Y-124 (Ba2YCu4O8): calculated and measured properties

Volume: calculated: optB86b-vdW 13.43 Å³/atom; PBE 13.84 Å³/atom; r²SCAN, at 300 K with vibrations 13.61 Å³/atom; HSE06+D3 13.16 Å³/atom; MACE-MPA-0 (machine-learned potential) 13.97 Å³/atom; vdW-DF3-opt2 13.41 Å³/atom; LDA 12.68 Å³/atom; PBE0 13.58 Å³/atom; rVV10 13.94 Å³/atom; BLYP 14.49 Å³/atom; SCAN 13.36 Å³/atom; PBEsol 13.15 Å³/atom; HSE06 13.64 Å³/atom; r2SCAN 13.43 Å³/atom | expt.: 13.47 Å³/atom (diffraction); 13.49 Å³/atom (295 K, diffraction)
Density: calculated: PBE 5.964 g/cm³; r2SCAN 6.15 g/cm³ | expt.: 6.1 g/cm³
Debye temperature: calculated: r2SCAN 401 K | expt.: 550 K (298 K, calorimetric, effective value from heat capacity at room temperature); 350 K (calorimetric, low-temperature limit)
Bulk modulus: calculated: vdW-DF3-opt2 118 GPa; r²SCAN+D4 122 GPa; HSE06, Reuss's bound, as under hydrostatic pressure 105 GPa; vdW-DF3-opt2, Reuss's bound, as under hydrostatic pressure 113 GPa; r²SCAN, Reuss's bound at 300 K 103 GPa; r2SCAN 118 GPa; HSE06 112 GPa; PBEsol 122 GPa; LDA 138 GPa; vdW-DF2 92.5 GPa; rev-vdW-DF2 116 GPa; HSEsol 124 GPa; HSE06+D3 124 GPa; PBE 102 GPa | expt.: 120 GPa (adiabatic); 106 GPa (Birch equation fit to low-pressure data, with B'=39, neutron diffraction under pressure); 118 GPa (powder, neutron diffraction); 112 GPa (powder, X-ray diffraction)